First-principles data

| formula | symmetry | case | observed | functional | volume [Å³ per atom] |
|---|---|---|---|---|---|
| Zr2GeSi3 | C2 | - | - | SevenNet-0 (machine-learned potential) | 17 |
| RuCo2PtSi8 | Pmmm | pressure: 12 GPa | - | r²SCAN | 13 |
| Fe5Ni | Cmmm | -0.75% biaxial strain in the (001) plane | - | PET-OMat-S (machine-learned potential) | 11 |
| Cd6S3SeTe2 | P3m1 | +0.75% uniaxial strain along [11-20] | - | PET-OMAD-S (machine-learned potential) | 28 |
| CuAu-I AlGaAs2 | - | -1.5% (110) biaxial strain | - | PBE | 23 |
| W3Ag | Pm-3m | - | - | LDA | 15 |
| KScSn2O6 | Pmm2 | - | - | LAK | 14 |
| Ga3B3N5As | Cm | +2.4% [100] uniaxial strain | - | PBE | 12 |
| Sc3InGaN5 | Cm | - | - | PET-OMat-S (machine-learned potential) | 12 |
| TiTaNbC3 | I4mm | +1.6% (001) biaxial strain | - | PBEsol | 11 |
| InGaNAs | Cm | - | - | r2SCAN+D3(BJ) | 18 |
| Sc3TaO7 | C222_1 | +1% (001) biaxial strain | - | PBE | 12 |
| SrCaSn2O6 | P4/mmm | - | - | rigid-ion Morse (force field) | 13 |
| Hf3TiO8 | P-4m2 | - | - | PBEsol | 11 |
| B6N5As | P-6m2 | - | - | rev-vdW-DF2 | 11 |
| Ti6GaBSb | P-6 | -1% [0001] uniaxial strain | - | MACE-MPA-0 (machine-learned potential) | 16 |
| Mg2PCl | P-6m2 | - | - | PET-OMat-S (machine-learned potential) | 23 |
| In3Ga3NAs5 | Pm | +0.8% [001] uniaxial strain | - | PBEsol | 23 |
| GaBP2 | P3m1 | -0.5% (0001) biaxial strain | - | PBEsol | 15 |
| InGaO3 | Cm | -3.6% [010] uniaxial strain | unstrained InGaO3 (P63/mmc): volume 11.42 Å³/atom (diffraction) | PBE | 12 |
| In3O4 | Fd-3m | - | - | MACE-MPA-0 (machine-learned potential) | 15 |
| K2Co2Ge2O7 | Ama2 | - | - | PBE+U | 15 |
| face-centered cubic Pt | - | - | volume 15.08 Å³/atom (diffraction) | BLYP | 17 |
| Hg5SSe4 | R3m | +2% [0001] uniaxial strain | - | PBE | 31 |
| PtPd3SiGe3 | Pm | - | - | SevenNet-l3i5 (machine-learned potential) | 16 |
| IrPt2TiSi4 | Pm | - | - | PBE | 15 |
| Zn4S2SeTe | P3m1 | P3m1 chemical order, 30% hetero-pairs | - | PBE | 23 |
| GaAl7 | Cmmm | -1% [010] uniaxial strain | - | MACE-MPA-0 (machine-learned potential) | 17 |
| ZnSnN2 | R3m | - | - | PET-MAD-S 1.6+D3(BJ) (machine-learned potential) | 13 |
| HgTe | P6_422 | - | HgTe (F-43m): volume 34.01 Å³/atom (diffraction) | PBE | 33 |
| HfTe2 | P-3m1 | - | - | vdW-DF-cx | 30 |
| HfZrO4 | Cmmm | - | - | RPBE | 13 |